First-principles data

At the DFT (r2SCAN) level, the (0 0 1) surface of Bi2CaO4 (C2/m) (18.3 Å thick film) shows a conduction band minimum below the vacuum level of 3.5 eV.
According to DFT (PBEsol), the (101) surface of Ta2VMo3 (P4/mmm) (11.9 Å film) has an E_vac − EF of 3.8 eV.
At the DFT (PBEsol) level, the neutral vanadium vacancy (Vac_{V}) in PtVZr2 (P4/mmm) (32-site supercell) shows an electronic density of states near the Fermi level (within about 0.4 eV) of 1.031 states/eV per atom, a degree of spin polarisation around EF of -2.80 %, a net μ_spin per cell of 0.375 μB and a largest local spin magnetic moment μ_spin of 0.972 μB.
According to optPBE-vdW, Ga substituting for Cd (Ga_{Cd}) in ordered Cd0.25Hg0.75S0.25Te0.75 (R3m) (1 in every 4 substituted) (remark: doubtful: it includes the strain energy of another functional's geometry) has an energy of substitution of 0.4 eV.
At the DFT (r2SCAN) level, Sc4Nb4BiAs3 (Amm2) shows an electronic density of states near the Fermi level (within about 0.4 eV) of 0.645 states/eV per atom and a mixing enthalpy with respect to I4/mmm ScNbBi and I4/mmm ScNbAs of 40.30 meV/atom.
According to AM05, Li substituting for Pd (Li_{Pd}) (site 2 of 3) in Pd4Zr3 (R-3) (1 in every 16 substituted) has an electronic density of states near the Fermi level (within about 0.4 eV) of 0.799 states/eV per atom.
At the r²SCAN+SOC level, the (110) surface of BaCa2Au2 (Cmc21) (8.3 Å film) (remark: doubtful: it includes the strain energy of another functional's geometry) shows a surface energy per unit area of 0.7 J/m².
According to OFR2, Sr substituting for La (Sr_{La}) in In5CoLa (P4/mmm) (1 in every 4 substituted) has an electronic density of states near the Fermi level (within about 0.4 eV) of 0.465 states/eV per atom.
At the hybrid DFT (HSE06) level, the (1 0 0) surface of RhMnBaP2 (I-4m2) (7.8 Å thick film) shows an electronic density of states near the Fermi level (within about 0.2 eV) of 0.393 states/eV per atom, a degree of spin polarisation around EF of 46.18 % and a largest local spin magnetic moment μ_spin of 3.626 μB.
At the r²SCAN+D3(BJ) level, Pt2SnHfS8 (P1) shows a theoretical width of the largest electronic gap close to EF of 1.068 eV and a theoretical E_LUMO − E_HOMO of 1.068 eV.
According to DFT (PBEsol), the (10-10) surface of LiInSe2 (R-3m) (9.0 Å film) has an avg. NN distance rNN of 2.596 Å, a geometric slab thickness excluding atomic radii of 7.984 Å and a shortest interatomic distance d_min of 2.434 Å.
At the MS0 level, neutral interstitial C (C_{i}) in Pd6TaTe (P4/mmm) (32-site supercell) shows an electronic density of states near the Fermi level (within about 0.4 eV) of 0.489 states/eV per atom.
According to DFT (r2SCAN), ordered LaCoGe0.5Si0.5 (P4mm) has an atomic volume of 20 Å³/atom.
At the DFT (PBEsol) level, the neutral Ga vacancy (V_{Ga}) in ordered In0.5Ga0.5S0.5Se0.5 (Pmn21) (32-site supercell) shows a mean outward relaxation of the nearest neighbours around the defect of -0.002 Å and a maximum host-atom displacement Δr_max of 0.400 Å.
According to DFT (LDA), the neutral As vacancy (V_{As}) (site 5 of 5) in Al3Ga4P2As5 (Cm) (42-atom cell, chemical potentials of the pure elements) (remark: doubtful: it includes the strain energy of another functional's geometry) has a formation enthalpy of 4.0 eV.
At the DFT (PBEsol) level, the neutral Ga vacancy (V_{Ga}) in GaAuZr6 (Pm-3) (32-atom cell, chemical potentials of the pure elements) shows a formation enthalpy of 4.2 eV.
At the r²SCAN+D3(BJ) level, a 2D form of ordered GaSe0.5S0.5 (R3m) (3 ML) (remark: doubtful) shows an IP of 5.5 eV.
At the SCAN level, a 2D form of beta-copper monoiodide (P-3m1) (1-layer) shows a conduction band minimum below the vacuum level of 2.5 eV. Experiment gives CuI (F-43m) an electron affinity of 2.1 eV.
At the DFT (PBEsol) level, the (1 0 0) surface of CoLaAs2 (P4/nmm) (11.7 Å thick film) shows an electronic density of states near the Fermi level (within about 0.2 eV) of 0.611 states/eV per atom and a largest local spin magnetic moment μ_spin of 0.000 μB.
At the PET-MAD-S 1.6 (machine-learned potential) level, a neutral Zn vacancy in MgNbZn2 (P4/mmm) (32-atom cell, from the pure elements) shows a formation enthalpy of 1.4 eV.
At the DFT (PBEsol) level, the (10-11) surface of CaZn2P2 (P-3m1) (9.2 Å film) shows an IP of 4.8 eV. Experiment gives CaZn2P2 (P-3m1) an ionisation energy of 5 eV (powder, photoelectron yield spectroscopy).
At the r²SCAN+D3(BJ)-ATM level, neutral interstitial O (O_{i}) in Mo3TiS8 (Pmm2) (24-atom cell, chemical potentials of the pure elements) shows a formation enthalpy of -0.3 eV.
According to HISS, PbHfSr2O6 (P21/c) has a CBM effective mass of 0.50 m_e.
According to hybrid DFT (HSE06), CoAu2In2 (P3m1) (remark: doubtful) has a net μ_spin per cell of 12.21 μB.
According to HISS, the (0 0 1) surface of BiLuO4 (P2/c) (5.4 Å thick film) has a theoretical minimum direct band gap of 3.589 eV.
At the DFT (PBEsol) level, the (010) surface of Cd4ZnSeTe4 (Cm) (6.7 Å film) shows a conduction band minimum below the vacuum level of 3.8 eV.
According to hybrid DFT (HSE06), the (100) surface of SrO2 (Cmcm) (7.7 Å film) has a surface energy per unit area of 0.4 J/m².
According to DFT (r2SCAN), the (1 1 0) surface of Al2GaP3 (C2221) (10.4 Å thick film) has a surface energy per unit area of 1.7 J/m².
At the HISS level, Nb substituting for Ta in TaMnPt2 (I4/mmm) (1 in 9) shows an electronic density of states near the Fermi level (within about 0.4 eV) of 0.349 states/eV per atom, a degree of spin polarisation around EF of -35.48 %, a net μ_spin per cell of 30.88 μB and a largest local spin magnetic moment μ_spin of 4.127 μB.
According to DFT (r2SCAN), Cu2NiCo3 (Pm) has a bulk elastic modulus of 184 GPa.
According to DFT (PBEsol), Sc2GeSe (R-3m) has an electronic density of states near the Fermi level (within about 0.4 eV) of 0.282 states/eV per atom.
At the hybrid DFT (HSE06) level, MgLiCsS2 (C2/m) shows a theoretical width of the largest electronic gap close to EF of 4.230 eV and a theoretical E_LUMO − E_HOMO of 4.230 eV.